r2SCAN+rVV10 gives Ca2Pt3O8 in R-3m, rhombohedral a volume of 13 Å3/atom. As measured, Ca2Pt3O8 (R-3m) has a volume of 13.13 Å³/atom (diffraction).

r2SCAN+U gives Ni3O3(OH) in C2/m a volume of 9 Å3/atom.

r2SCAN+rVV10 predicts that Ca2MgBr6 in P-31m, trigonal has a volume of 30 Å3/atom.

r2SCAN+U gives yavapaiite-type BaMo(PO4)2 a volume of 14 Å3/atom. As measured, it has a volume of 14.06 Å³/atom (diffraction).

r2SCAN gives GdHg3Tl2 in P6322 a volume of 27 Å3/atom.

r2SCAN predicts that HgZr5Se4 in R3m, rhombohedral has a volume of 21 Å3/atom.

r2SCAN predicts that Rb2Mn3S4 in Ibam, orthorhombic has a volume of 25 Å3/atom.

r2SCAN predicts that Cs2U3Si2O13 in R-3m, rhombohedral has a volume of 17 Å3/atom.

r2SCAN gives PbHfO3 in R3c, rhombohedral a volume of 14 Å3/atom. In the lab, PbHfO3 (Pbam) shows a volume of 13.97 Å³/atom (diffraction).

r2SCAN predicts that Li2Ni7Si3 in I4/mmm, tetragonal has a volume of 10 Å3/atom.

r2SCAN+rVV10 predicts that BeTiN2 in P3m1, trigonal has a volume of 9 Å3/atom.

r2SCAN+U gives MnTcCl6 in R-3, rhombohedral a volume of 23 Å3/atom.

r2SCAN predicts that UCoC2 in P4/nmm, tetragonal has a volume of 11 Å3/atom.

r2SCAN predicts that cubic Laves phase TaCo2 has a volume of 13 Å3/atom. Experimentally, it has a volume of 12.59 Å³/atom (diffraction).

r2SCAN predicts that LuSnSbO6 in P312, trigonal has a volume of 13 Å3/atom.

r2SCAN predicts that KMn(CO3)F in P-6c2, hexagonal has a volume of 14 Å3/atom.

r2SCAN gives Cu2GaAlS4 in Pmn21 a volume of 18 Å3/atom.

HSE06 gives MgHfO3 in R3c, rhombohedral a volume of 11 Å3/atom.

r2SCAN gives Cu6InO8Cl in Fm-3m, cubic a volume of 12 Å3/atom.

r2SCANh predicts that LiScS2 in R-3m, rhombohedral has a volume of 18 Å3/atom.

r2SCAN+rVV10 predicts that BiGeTe3 in P-31m, trigonal has a volume of 34 Å3/atom.

r2SCAN gives YIr3 in R-3m, rhombohedral a volume of 18 Å3/atom.

r2SCAN gives SrLu2HfO6 in R3, rhombohedral a volume of 14 Å3/atom.

r2SCAN gives Ba3ThSe7 in Imm2 a volume of 32 Å3/atom.